Formula  Symmetry  System  measured  Theory  Remark  Result
lithium sulphide  I4/mmm, No. 139  neutral S self-interstitial, under -1% of biaxial strain in the (001) plane, 48-atom cell  -  WC  -  theoretical maximum bandgap in the neighbourhood of the Fermi energy 2.477 eV; theoretical electronic gap between occupied and empty levels 2.477 eV
B2 TiCo  Pm-3m, No. 221  -  formation enthalpy -82.6 kJ/mol (298 K, direct synthesis calorimetry)  vdW-DF  doubtful: it includes the strain energy of another functional's geometry  ΔEf -0.40 eV/atom
CdZnSe2(11-20) surface  P3m1, No. 156  6.2 Å film  -  PBEsol+D3(BJ)  doubtful: it includes the strain energy of another functional's geometry  E_surf 0.55 J/m^2
antimony sulfide  C2/m, No. 12  -  -  PBE+D3(BJ)  -  avg. interlayer spacing 8.957 Å
TiSbSe2Te2  Pm, No. 6  -  -  PBE+D3(BJ)  -  lattice constant a 6.030 Å; cell length b 3.702 Å; c-axis length 7.013 Å; ρ_calc 6.186 g/cm³; mean nearest-neighbour distance 2.659 Å; conventional unit cell angle β 92.28 degrees
layered hexagonal aluminum nitride(0001) surface  P6_3/mmc, No. 194  6.3 Å film  AlN (P63mc): ionisation energy 9.5 eV (air-exposed epitaxial film, unchanged after sputter and anneal, synchrotron ARUPS)  DFT (LDA)  -  ionization energy 5.74 eV
indium monotelluride  -  Br at the Te position in a sheet, 1 in 18  -  PET-OMat-S+D3(BJ) (machine-learned potential)  -  substitutional energy -0.69 eV
MgAl2O4 spinel  Fd-3m  -  -  HSE06@PBE  -  theoretical bandgap 7.08 eV
HfZrS2Se2  C2/m, No. 12  2D sheet, 1 layer  -  PBE+D3(BJ)  -  ionization energy 5.73 eV
W4Mo3  I4/mmm  -  -  r2SCAN+SOC  -  N(E) within ~0.4 eV of EF 0.480 states/eV per atom
YScInGaN4  P2/m, No. 10  -  -  WC  doubtful  mh* (harmonic average over directions) 0.662 m_0
YAl2N3  P21/m  -  -  DFT (PBEsol)  -  volume per atom 10.6 A^3/atom
CrB-type CaSi  Cmcm  (100) surface, 6.7 Å film  -  DFT (r2SCAN)  -  N(E) within ~0.2 eV of EF 0.738 states/eV per atom
LuYO3  Cm  -  -  MACE-MPA-0 (machine-learned potential)  -  Debye temperature ΘD from the average sound velocity 377.4 K
Y3Ag2  P4/mbm  (100) surface, 12.5 Å film  -  DFT (PBE)  -  mean nearest-neighbour distance 2.994 Å; slab thickness d between the centres of the outermost atoms 10.28 Å; minimum nearest-neighbour distance 2.911 Å
HfWCN  P3m1, No. 156  B at the C position, 1 in 9  -  DFT (r2SCAN)  -  lattice constant a 2.995 Å; c-axis length 5.789 Å; mean dopant-site bond length (CN = 6) 2.269 Å; lattice volume change on a per-atom basis 0.596 %